Crystal & Symmetry & System & Theory & Remark & Result & experimental value \\
\hline
SnAu$_{2}$Nd & P6$_{3}$/mmc, hexagonal & - & DFT-r2SCAN & - & bulk modulus B$_{0}$ 91 GPa & - \\
LaYO$_{3}$ (lanthanum yttrium oxide) & Ibca, orthorhombic & - & HSE06 (on a learned potential's structures, which DFT didn't relax again where its forces were small, with any size correction from that potential's own relaxations, and in HSE06's lattice) & here with no correction for the supercell's size & activation energy for oxygen migration in all three dimensions by the vacancy mechanism, calculated with HSE06 0.83 eV & - \\
RuNb$_{4}$Ta$_{4}$ & I4/mmm, tetragonal & - & r²SCAN+rVV10 & - & shear elastic modulus 54 GPa; Young's modulus E 150 GPa & - \\
FeMn$_{4}$Ge$_{3}$ & P-31m, trigonal & - & DFT-r2SCAN & - & shear elastic modulus 60 GPa; Young's modulus E 152 GPa & - \\
Ta$_{2}$Ti$_{3}$C$_{4}$ & P-3m1, trigonal & - & DFT-r2SCAN & - & V/N 11.4 Å^3/atom & - \\
hexagonal La2O3 & P-3m1 & - & DFT-HSE06 & - & calculated E$_{g}$ (direct) 5.42 eV; calculated band gap with SOC 5.27 eV & band gap = 5.8 eV (hexagonal); La2O3 (C-form, Ia-3): optical gap = 5.6 eV (film, onset of strong absorption, UV absorption edge) \\
(3 3 1) Ga$_{8}$Ir$_{4}$Sc$_{3}$ surface & Fm-3m, cubic & - & DFT-r2SCAN & - & γ$_{surf}$ 1.44 J/m^2 & - \\
Ga$_{2}$CuPdLa & P4/nmm, tetragonal & face: (1 1 2) & DFT-r2SCAN & - & surface energy γ of the (112) face with its energetically favored termination 1.10 J/m^2 & - \\
Zr2S & Pnnm & - & DFT-r2SCAN & - & density 6.36 g/cc; formation energy with respect to competing phases -4 meV/atom; cohesion energy 6.03 eV per atom; D(E$_{F}$) 0.55 per eV per atom & - \\
SnTl$_{2}$As$_{2}$Se$_{6}$ & P-3, trigonal & - & vdW-DF3-opt2 & - & magnetization M 0.00 μB per atom & - \\
(0 0 1) orthorhombic palladium monogermanide surface & - & - & DFT-r2SCAN & - & work function 4.62 eV & - \\
CoIr2 & Immm & dilute Ge solute & DFT-r2SCAN & - & solution energy of Ge on the Ir site -0.10 eV; solution energy of Ge on the Ir site at saturation 0.57 eV; change in supercell volume on replacing one iridium atom with germanium 0.1 Å3 & - \\
GaCd$_{2}$CuTe$_{4}$ & I-42m, tetragonal & - & DD-r²SCANH with spin-orbit coupling & - & offset of the lowest direct gap above the band gap computed with DD-r²SCANH 0.00 eV & - \\
IrCuAl2 & P4/mmm & - & r²SCAN+rVV10 & - & heat of formation -0.62 eV per atom & - \\
(2 0 -1) MgSr$_{2}$TeO$_{6}$ surface & C2/m, monoclinic & - & r²SCAN+rVV10 & - & γ$_{surf}$ 1.62 J/m^2 & - \\
Mn$_{3}$GeC & Pm-3m, cubic & - & DFT-r2SCAN & - & V/N 12.8 Å^3/atom & Mn3GeC (I4/mcm): volume = 11.68 Å³/atom (diffraction) \\
(1 0 0) HoAu$_{3}$N$_{20}$O$_{56}$ surface & P-1, triclinic & - & r²SCAN+rVV10 & - & γ$_{surf}$ 0.30 J/m^2 & - \\
Sc$_{10}$Sb$_{3}$Te$_{3}$ & P-62m, hexagonal & - & r²SCAN+rVV10 & - & heat of formation -0.97 eV per atom & - \\
(10-10) 1T-molybdenum disulphide surface & P-3m1, trigonal & - & r²SCAN+rVV10 & perhaps lowered by a distortion & γ$_{surf}$ 0.30 J/m^2 & - \\
AlSbO$_{4}$ (aluminum antimonate) & Cmmm, orthorhombic & - & RPA on RPBE's orbitals, for r²SCAN's lowest face & - & surface formation energy calculated within the random-phase approximation (RPA) 0.82 J/m^2 & - \\
BiAg$_{3}$Se$_{4}$ & Cm, monoclinic & - & DFT-HSE06 & - & calculated E$_{g}$ (direct) 0.34 eV; calculated band gap with SOC 0.07 eV & - \\
HgNiZr & Cmcm, orthorhombic & - & DFT-r2SCAN & - & magnetization M 0.00 μB per atom & - \\
LaFe2Ge2 & I4/mmm & - & DFT-r2SCAN & - & heat of formation -0.44 eV per atom & - \\
In$_{3}$MgLa$_{2}$ & Fmmm, orthorhombic & - & r²SCAN+rVV10 & - & density 6.42 g/cc; formation energy with respect to competing phases 18 meV/atom; cohesion energy 3.63 eV per atom; D(E$_{F}$) 0.60 per eV per atom & - \\